Computed values

At the r²SCAN+rVV10 level, MgIn10Se10S6 (space group P2/m, No. 10) shows a volume of 24.9 A^3/atom.

At the r²SCAN level, the (001) Hf3Zr2N4 surface (space group C2/m, No. 12) shows a work function Φ of 3.24 eV.

At the r²SCAN level, Ba2Sr4AlSiO9F (space group I-4) shows a calculated density of 5.24 g/cm³, an energy above the convex hull of competing phases of -1 meV per atom and a crystal binding energy relative to isolated atoms of 5.85 eV/atom.

At the r²SCAN+rVV10 level, CsZr2OTe2 (space group P4/mmm, No. 123) shows a surface energy γ of the lowest-energy face in its most stable termination of 0.36 J/m² and a work function ϕ of the energetically favoured termination of the easiest-to-form crystal face of 1.20 eV.

Experiment gives Gd2Zr2O7 (Fd-3m) a shear modulus of 92 GPa (ultrasonic pulse-echo) and a Young's modulus of 236 GPa (ultrasonic pulse-echo). According to r²SCAN, Gd2Zr2O7 (space group Fd-3m) has a G of 95 GPa and an E of 242 GPa.

At the HSE level, LaYAl2O6 (space group Pmn21) shows a calculated smallest direct gap of 6.24 eV.

According to r²SCAN, SmMnSi2 (space group Cmcm, No. 63) has a volume of 17.9 A^3/atom.

At the r²SCAN level, Co3SbTe3Se2 (space group P2_1, No. 4) shows a bulk elastic modulus of 89 GPa.

At the r²SCAN level, the (110) Gd3AuO6 surface (space group P-1, No. 2) shows a surface formation energy of 0.86 J/m².

At the r²SCAN level, the (01-12) surface of V9N4 (space group R-3m) shows a work function Φ of 3.90 eV.

According to r²SCAN+rVV10, Hf8Tl3Pb3B4Bi2 (space group P-6m2) has a calculated band gap of 0.00 eV.

At the r²SCAN level, Mg2Al4B2O11 (space group C2/c) shows a calculated density of 3.44 g/cm³, an energy above the convex hull of competing phases of 147 meV per atom and a crystal binding energy relative to isolated atoms of 6.19 eV/atom.